Simulation summary

- Tl3NbSe4 (I-43m, no. 217): r²SCAN+rVV10 mass density 6.99 g/cm³, energy above the convex hull of competing phases -44 meV per atom, cohesive energy (E_coh) 3.76 eV/atom
- Na2SO4 (C2, no. 5): DFT (r2SCAN) (remark: without LO-TO splitting) ω_max(Γ) 1141 1/cm; vs measured: Na2SO4 (thenardite, Fddd): highest zone-centre phonon 1154 cm⁻¹ (Raman spectroscopy)